First-principles data

Crystal & Space group & System & Method & Remark & Result & measured \\
\hline
TiSn$_{3}$S$_{6}$Se$_{2}$ & No. 164 & neutral V$_{\mathrm{Sn}}$ (next to 3 S and 3 Se), periodic cell with 36 atoms & DD-RSH-CAM & - & computed max. energy gap near E$_{F}$ 1.452 eV; computed ε(lowest unoccupied) − ε(highest occupied) 1.452 eV & - \\
CaLa$_{2}$ThN$_{4}$ & No. 139 & - & DSH & - & computed max. energy gap near E$_{F}$ 1.322 eV; computed ε(lowest unoccupied) − ε(highest occupied) 1.322 eV & - \\
ZnSeO3 & Pnma & Ag substituting for Zn, 1 in 8 & DSH & - & computed max. energy gap near E$_{F}$ 3.307 eV; computed ε(lowest unoccupied) − ε(highest occupied) 2.716 eV; net spin magnetization integrated over the cell 1 μB; maximum spin magnetic moment on a single atom 0.581 μB & - \\
SrLa$_{2}$O$_{4}$ & No. 227 & Se$_{\mathrm{O}}$, 1 of 16 replaced & DFT-r2SCAN & - & computed max. energy gap near E$_{F}$ 3.570 eV; computed ε(lowest unoccupied) − ε(highest occupied) 3.570 eV & - \\
MgCd$_{2}$S$_{2}$Se & No. 8 & neutral V$_{\mathrm{S}}$ (site 4 of 4), periodic cell with 36 atoms & DFT-r2SCAN & - & computed max. energy gap near E$_{F}$ 2.075 eV; computed ε(lowest unoccupied) − ε(highest occupied) 2.075 eV & - \\
Fr2TaOCl5 & I4mm & Br substituting for Cl (site 2 of 2), 1 in 20 & BEEF-vdW & - & computed max. energy gap near E$_{F}$ 2.759 eV; computed ε(lowest unoccupied) − ε(highest occupied) 2.759 eV & - \\
half-Heusler TiPtGe & - & Lu$_{\mathrm{Pt}}$, dopant: Lu, 25% & DFT-HSE06 & doubtful: the cell's symmetry or starting geometry may have kept it from a lower structure & computed max. energy gap near E$_{F}$ 0.498 eV; computed ε(lowest unoccupied) − ε(highest occupied) 0.000 eV; net spin magnetization integrated over the cell 0.998 μB; maximum spin magnetic moment on a single atom 0.187 μB & - \\
CaGeO3 perovskite & Pnma & Bi substituting for Ge, 1 in 8 & DD-RSH-CAM & doubtful & computed max. energy gap near E$_{F}$ 1.998 eV & - \\
ordered LaTa$_{0.5}$Nb$_{0.5}$O$_{4}$ & No. 5 & neutral Ar$_{\mathrm{i}}$, periodic cell with 24 atoms & rSCAN & - & computed max. energy gap near E$_{F}$ 3.845 eV; computed ε(lowest unoccupied) − ε(highest occupied) 3.845 eV & - \\
Mg$_{2}$InSbN$_{4}$ & No. 31 & Ge$_{\mathrm{Sb}}$, 1 of 4 replaced & DSH & doubtful & computed max. energy gap near E$_{F}$ 1.427 eV & - \\
cristobalite-type GeO$_{2}$ & No. 92 & Ag$_{\mathrm{Ge}}$, 1 of 8 replaced & DFT-HSE06 & - & computed max. energy gap near E$_{F}$ 2.142 eV; computed ε(lowest unoccupied) − ε(highest occupied) 0.623 eV; net spin magnetization integrated over the cell 1 μB; maximum spin magnetic moment on a single atom 0.301 μB & undoped GeO2 (rutile, P42/mnm): band gap 4.68 eV (10 K, optical absorption) \\
Na$_{2}$CS$_{3}$ & No. 15 & neutral S$_{\mathrm{C}}$, periodic cell with 36 atoms & HISS & - & computed max. energy gap near E$_{F}$ 2.857 eV; computed ε(lowest unoccupied) − ε(highest occupied) 2.857 eV & - \\
Mg$_{2}$AgAlTe$_{4}$ & No. 121 & S$_{\mathrm{Te}}$, 1 of 20 replaced & revM06 & - & computed max. energy gap near E$_{F}$ 4.260 eV; computed ε(lowest unoccupied) − ε(highest occupied) 4.260 eV & - \\
Ga7AlAs8 & Cmm2 & Ge substituting for As (site 1 of 4), 1 in 16 & DFT-HSE06 & - & computed max. energy gap near E$_{F}$ 1.330 eV; computed ε(lowest unoccupied) − ε(highest occupied) 0.000 eV & - \\
MgZn$_{2}$WO$_{6}$ & No. 146 & - & DFT-PBEsol & - & computed max. energy gap near E$_{F}$ 2.637 eV; computed ε(lowest unoccupied) − ε(highest occupied) 2.637 eV & - \\
In$_{5}$GaP$_{5}$As & No. 8 & Zn$_{\mathrm{In}}$ (site 1 of 5), 1 of 15 replaced & DFT-HSE06 & - & computed max. energy gap near E$_{F}$ 1.218 eV; computed ε(lowest unoccupied) − ε(highest occupied) 0.000 eV & - \\